Calculated properties

Compound  Symmetry  Case  Theory  Remark  Calculated energy band gap [eV]  measured
HgZnOS  P3m1  -  PBE  -  0.0  -
magnesium cadmium zinc oxide (MgCd2ZnO4)  Pm, No. 6  -  HSE06@PBE  -  2.0  -
indium gallium aluminum oxide (InGa2AlO6)  R3, No. 146  (0001)-plane biaxial strain: +2.4%, cell clamped out of plane  PBE  -  2.2  -
ordered ZnS0.5Se0.5  P3m1, No. 156  -  PBEsol  -  1.5  -
Zn3S2Se  P3m1, No. 156  -  r²SCAN  -  2.0  -
wurtzite CdTe  -  -  HSE06  -  1.2  CdTe (wurtzite, P63mc): band gap 1.53 eV (nanostructure, micro-photoluminescence)
SnPtS2Se2  P3m1, No. 156  +2.4% uniaxial deformation along [1-100], cell otherwise fixed  PW91  -  0.2  -
Sc2Al3B3N8  Pm  -  LDA  -  2.0  -
ordered Ga0.5In0.5N  R-3m, No. 166  (0001)-plane biaxial strain: -3.6%, cell clamped out of plane  HSE06@PBE  -  2.1  Ga0.5In0.5N (alloy, wurtzite, P63mc): band gap 1.75 eV (film, 295 K, optical absorption)
potassium palladium fluoride (K2PdF4)  I4/mmm, No. 139  -  PBE  doubtful  0.0  -
hexagonal GaS  -  -  HSE06@PBE  -  2.2  band gap 2.53 eV
P2Se5  Fdd2  +2.4% biaxial strain in the (100) plane, other dimensions held  HSE06  -  1.3  -
InGaAsSb  Pm, No. 6  -  LDA  -  0.0  -
strontium oxide (SrO)  P63/mmc, No. 194  input structure: wurtzite (B4)  HSE06@PBE  -  4.2  SrO (Fm-3m): band gap 5.8 eV
europium cadmium zinc phosphide (EuCdZnP2)  P3m1, No. 156  (11-20)-plane biaxial strain: +3%, cell clamped out of plane  PW91  -  0.0  -
ordered Ge1.5Si1.5N4  C2, No. 5  -2% equibiaxial strain in (010)  PBE0@PBE  -  5.3  -
magnesium zinc oxide (MgZn2O3)  P3m1, No. 156  -  GW (G0W0 from PBE)  -  2.7  MgZn2O3 (alloy, P63mc): band gap 3.99 eV (film, optical transmission)
cobalt chloride (CoCl2)  -  atomically thin sheet, uniaxially strained in-plane by +1%, normal to a shortest lattice vector  PBE+U  -  2.6  -
sphalerite-type CdSe  -  constrained to the HgSe lattice  PBE0  -  2.1  unstrained CdSe (zincblende, F-43m): band gap 1.67 eV
zinc-blende CdS  F-43m  +1.5% biaxial strain in the (111) plane  GW (G0W0 from PBE)  -  1.8  unstrained CdS (sphalerite, F-43m): band gap 2.42 eV (298 K)
ordered PbSe0.5Te0.5  R-3m, No. 166  +2% equibiaxial strain in (0001)  PBEsol  -  0.3  unstrained PbSe0.5Te0.5 (alloy, Fm-3m): band gap 0.3 eV (300 K, optical gap)
NiAs-type MnSe  P63/mmc  -  B3LYP  -  2.1  MnSe (NaCl type, Fm-3m): band gap 2.5 eV
SiC  Pmm2, No. 25  +4.5% equibiaxial strain in (100)  PBE  -  0.0  unstrained SiC (6H): band gap 3.02 eV (below 5 K)
smithsonite (ZnCO3)  R-3c, No. 167  -  r²SCAN  -  4.4  -